First-principles data

formula & space group & system & theory & result & observed \\
\hline
rhombohedral Al$_{2}$C$_{3}$Zr$_{5}$ & R$\bar{3}$m & - & PBEsol & unit-cell parameter a 3.303 Å; c 51.44 Å; density 5.599 g cm⁻³; ⟨d$_{NN}$⟩ 2.425 Å; shortest C–X distance (X in the first shell) 2.240 Å; maximum first-shell bond length around carbon 2.367 Å & - \\
trigonal Pb$_{6}$SeTe$_{5}$ & P$\bar{3}$m1 & -2% axial strain in the [11$\bar{2}$0] direction & r²SCAN & unit-cell parameter a 4.572 Å; c 22.62 Å; density 8.048 g cm⁻³; ⟨d$_{NN}$⟩ 3.213 Å; shortest Se–X distance (X in the first shell) 3.111 Å; maximum first-shell bond length around selenium 3.142 Å & - \\
trigonal SSe$_{3}$TaW & P3m1 & (0001) in-plane biaxial strain of +0.75% & PBE+D3(BJ) & unit-cell parameter a 3.342 Å; c 12.51 Å; density 8.702 g cm⁻³; ⟨d$_{NN}$⟩ 2.528 Å; shortest W–X distance (X in the first shell) 2.440 Å; maximum first-shell bond length around tungsten 2.555 Å & - \\
monoclinic O$_{4}$SiTi & C2 & +4.5% axial strain in the [001] direction & r²SCAN & unit-cell parameter a 8.992 Å; cell length b 5.189 Å; c 9.462 Å; density 2.105 g cm⁻³; ⟨d$_{NN}$⟩ 1.695 Å; shortest Si–X distance (X in the first shell) 1.614 Å & - \\
tetragonal NbO$_{8}$Rb$_{3}$ & I$\bar{4}$2m & - & r²SCAN & unit-cell parameter a 7.100 Å; c 7.963 Å; density 3.949 g cm⁻³; ⟨d$_{NN}$⟩ 1.871 Å; shortest O–X distance (X in the first shell) 1.497 Å; maximum first-shell bond length around oxygen 1.497 Å & a = 7.061, c = 8.063 Å (single crystal, single-crystal X-ray diffraction) \\
OZn & - & (0001) in-plane biaxial strain of -1.5% & PBEsol & unit-cell parameter a 3.183 Å; c 5.294 Å; density 5.818 g cm⁻³; ⟨d$_{NN}$⟩ 1.960 Å; shortest Zn–X distance (X in the first shell) 1.960 Å; maximum first-shell bond length around zinc 1.964 Å & unstrained OZn (hexagonal, P63mc): density 5606 kg/m³ (293 K); unstrained OZn (wurtzite, P63mc): a = 3.249, c = 5.207 Å (300 K) \\
tetragonal CoCuP$_{2}$Y & I$\bar{4}$m2 & -1.5% axial strain in the [001] direction & PBE & unit-cell parameter a 3.881 Å; c 9.524 Å; density 6.329 g cm⁻³; ⟨d$_{NN}$⟩ 2.429 Å; shortest Y–X distance (X in the first shell) 2.980 Å; maximum first-shell bond length around yttrium 3.071 Å & - \\
hexagonal BaCu & P6$_{3}$/mmc & (11$\bar{2}$0) in-plane biaxial strain of +1.2% & PBE & unit-cell parameter a 4.529 Å; c 16.85 Å; density 4.499 g cm⁻³; ⟨d$_{NN}$⟩ 2.964 Å; shortest Ba–X distance (X in the first shell) 3.334 Å; maximum first-shell bond length around barium 3.365 Å & unstrained BaCu (P63/mmc): a = 4.499, c = 16.25 Å \\
ZrNbCN & P4mm & +3% uniaxial strain along [001] & PBE & unit-cell parameter a 3.204 Å; c 18.72 Å; density 7.262 g cm⁻³; ⟨d$_{NN}$⟩ 2.263 Å; shortest Nb–X distance (X in the first shell) 2.242 Å; maximum first-shell bond length around niobium 2.461 Å & - \\
Zr2TiNbC2Si2 & Pmm2 & - & r²SCAN & unit-cell parameter a 3.127 Å; cell length b 5.969 Å; c 6.602 Å; density 5.435 g cm⁻³; ⟨d$_{NN}$⟩ 2.297 Å; shortest C–X distance (X in the first shell) 2.146 Å & - \\
cubic BaO$_{6}$PbTi$_{2}$ & Fm$\bar{3}$m & at 16 GPa & PBEsol & unit-cell parameter a 7.709 Å; density 7.775 g cm⁻³; ⟨d$_{NN}$⟩ 2.087 Å; shortest O–X distance (X in the first shell) 1.927 Å; maximum first-shell bond length around oxygen 1.927 Å; ΔV/V$_{0}$ -7.067 % & - \\
rhombohedral GaO$_{3}$Sc & R3c & - & PBE & unit-cell parameter a 5.229 Å; c 13.96 Å; density 4.902 g cm⁻³; ⟨d$_{NN}$⟩ 1.980 Å; shortest O–X distance (X in the first shell) 1.954 Å; maximum first-shell bond length around oxygen 2.186 Å & - \\
Zn5Ga & P-6m2 & -1.5% uniaxial strain along [1-100] & PBEsol & unit-cell parameter a 2.646 Å; c 14.52 Å; density 7.440 g cm⁻³; ⟨d$_{NN}$⟩ 2.646 Å; shortest Zn–X distance (X in the first shell) 2.646 Å; maximum first-shell bond length around zinc 3.069 Å & - \\
purple plague (AuAl2) & Fm-3m & at 16 GPa & PBEsol & unit-cell parameter a 5.789 Å; density 8.591 g cm⁻³; ⟨d$_{NN}$⟩ 2.507 Å; shortest Au–X distance (X in the first shell) 2.507 Å; maximum first-shell bond length around gold 2.507 Å; ΔV/V$_{0}$ -10.24 % & AuAl2 (C1 (fluorite or antifluorite type), Fm-3m) at ambient pressure: a = 5.99 Å; AuAl2 (C1, Fm-3m) at ambient pressure: density 7.5 g/cm³ \\
trigonal ordered In$_{0.625}$Al$_{0.375}$N & P3m1 & (0001) in-plane biaxial strain of +1.6% & PBE & unit-cell parameter a 3.449 Å; c 22.09 Å; density 5.596 g cm⁻³; ⟨d$_{NN}$⟩ 2.028 Å; shortest N–X distance (X in the first shell) 1.882 Å; maximum first-shell bond length around nitrogen 2.209 Å & - \\
LaCoO3 & R-3c & - & PBE & unit-cell parameter a 5.489 Å; c 13.12 Å; density 7.153 g cm⁻³; ⟨d$_{NN}$⟩ 2.046 Å & a = 5.445, c = 13.092 Å (rhombohedral perovskite (hexagonal axes), ceramic, X-ray diffraction), density 7.28 g/cm³ (298 K, theoretical density from lattice constants) \\
orthorhombic Al$_{2}$CdGa$_{2}$MgO$_{8}$ & Imm2 & - & r²SCAN & unit-cell parameter a 5.856 Å; cell length b 5.978 Å; c 8.393 Å; density 5.178 g cm⁻³; ⟨d$_{NN}$⟩ 1.951 Å; shortest O–X distance (X in the first shell) 1.903 Å & - \\
orthorhombic GeNdSi & Imma & (001) in-plane biaxial strain of -4.5% & PBE & unit-cell parameter a 3.950 Å; cell length b 4.091 Å; c 15.58 Å; density 6.463 g cm⁻³; ⟨d$_{NN}$⟩ 2.652 Å; shortest Si–X distance (X in the first shell) 2.342 Å & - \\
tetragonal Hf$_{2}$O$_{8}$SiSn & I$\bar{4}$m2 & (001) in-plane biaxial strain of +1% & r²SCAN & unit-cell parameter a 6.746 Å; c 6.337 Å; density 7.277 g cm⁻³; ⟨d$_{NN}$⟩ 1.840 Å; shortest Sn–X distance (X in the first shell) 1.917 Å; maximum first-shell bond length around tin 1.917 Å & - \\
monoclinic Cr$_{2}$O$_{7}$SiSr$_{2}$ & P2$_{1}$ & - & PBE+U & unit-cell parameter a 5.600 Å; cell length b 7.543 Å; c 7.827 Å; β angle of the conventional unit cell 90.70 deg & - \\
cubic Mg$_{2}$O$_{4}$V & Fd$\bar{3}$m & NSP calculation & r²SCAN & unit-cell parameter a 8.318 Å; density 3.776 g cm⁻³; ⟨d$_{NN}$⟩ 1.888 Å & Mg2O4V (spinel, Fd-3m): density 3.66 g/cm³ (X-ray density); Mg2O4V (inverse spinel, Fd-3m): a = 8.39 Å \\
rhombohedral ordered Ge$_{0.2}$Si$_{0.8}$ & R$\bar{3}$m & - & PBEsol & unit-cell parameter a 3.873 Å; c 47.41 Å; density 2.993 g cm⁻³; ⟨d$_{NN}$⟩ 2.360 Å & - \\
HfTiSe4 & P-3m1 & - & r²SCAN+D3(BJ) & unit-cell parameter a 3.653 Å; c 12.20 Å; density 6.386 g cm⁻³; ⟨d$_{NN}$⟩ 2.608 Å; shortest Se–X distance (X in the first shell) 2.573 Å; maximum first-shell bond length around selenium 2.643 Å & - \\
orthorhombic ordered Sc$_{0.75}$In$_{0.25}$N & Pmmm & - & PBE & unit-cell parameter a 3.237 Å; cell length b 4.576 Å; c 6.441 Å; density 5.322 g cm⁻³; ⟨d$_{NN}$⟩ 2.261 Å & - \\